{"compound": "CdSnGe2O4", "space_group": "P4mm", "method": "HSE06@PBE", "remark": "doubtful: the step to a band edge, which was taken from another method's bands, may not hold here", "calculated band gap [eV]": 0.29}
{"compound": "In3GaSe4", "space_group": "P3m1", "system": "under uniaxial strain of -2% in the [11-20] direction", "method": "PBE+D3(BJ)", "CBM effective mass [m_0]": 0.09}
{"compound": "Mg2CdZnO4", "space_group": "P3m1", "system": "+4.5% shear strain between [1-100] and [0001]", "method": "DFT-LDA", "E_strain [meV atom⁻¹]": 2.646, "shear stress component [GPa]": 1.456}
{"compound": "cubic perovskite BaRuO3", "space_group": "Pm-3m", "method": "PET-OMat-S (machine-learned potential)", "average volume per atom [A^3/atom]": 13.3, "expt.": "BaRuO3 (R-3m): volume 13.78 Å³/atom (diffraction)"}
{"compound": "CoBi", "space_group": "P63/mmc", "method": "PET-OMat-S (machine-learned potential)", "formation energy from the elements [eV/atom]": 0.24}
{"compound": "Ba2Mn2OSe2F2", "space_group": "I4/mmm", "system": "AFM stacking of FM (101) layers", "method": "DFT (PBE)", "average volume per atom [A^3/atom]": 20.3}
{"compound": "K2SnGeCl6", "space_group": "Pm", "system": "biaxially strained by -1.5% in the (100) plane", "method": "r2SCAN meta-GGA", "first-shell Cl bond distance (max.) [Å]": 2.562}
{"compound": "NbWMo2S8", "space_group": "Cm", "system": "at 4.5 GPa", "method": "DFT-LDA", "remark": "doubtful", "electronic density of states near the Fermi level (within about 0.4 eV) [states/eV per atom]": 0.235}
{"compound": "FeSe", "space_group": "P4/nmm", "method": "DFT-LDA", "remark": "doubtful", "electronic density of states near the Fermi level (within about 0.2 eV) [states/eV per atom]": 0.696, "mean carrier speed at the Fermi energy [10⁵ m/s]": 2.683}
{"compound": "C14 Laves phase TiFe2", "method": "rVV10", "electronic density of states near the Fermi level (within about 0.4 eV) [states/eV per atom]": 1.310, "near-EF spin polarization [%]": -9.70, "largest atomic spin magnetic moment [Bohr magnetons]": 0.866, "expt.": "ordered moment 1.4 μB (for Fe, the largest, on the 6h site, at 4 K)"}
{"compound": "GeSi3", "space_group": "Pmn21", "system": "biaxially strained by -1.5% in the (001) plane", "method": "GFN1-xTB (tight binding)", "calculated band gap [eV]": 0.26}
{"compound": "BaPbCuO3", "space_group": "Imm2", "system": "at 2.5 GPa", "method": "DFT (PBEsol)", "average volume per atom [A^3/atom]": 15.5}
{"compound": "CaBe2As2", "space_group": "P-3m1", "system": "under uniaxial strain of -2% in the [0001] direction", "method": "DFT (PBEsol)", "remark": "without LO-TO splitting", "maximum zone-center phonon frequency (no LO-TO splitting) [cm⁻¹]": 481}
{"compound": "TaSb2VO10", "space_group": "Amm2", "method": "DFT (PBEsol)", "formation energy from the elements [eV/atom]": -1.86}
{"compound": "α-SnO", "space_group": "P4/nmm", "method": "r2SCAN+D3(BJ)", "remark": "doubtful: the gap is so narrow that the bands may be crossed or inverted", "calculated lowest direct bandgap [eV]": 2.162, "expt.": "smallest direct gap 2.27 eV"}
{"compound": "Ca2AlAsO6", "space_group": "Fm-3m", "system": "at 6 GPa", "method": "DFT (PBEsol)", "harmonic mean of the directional hole effective masses [m_0]": 0.896}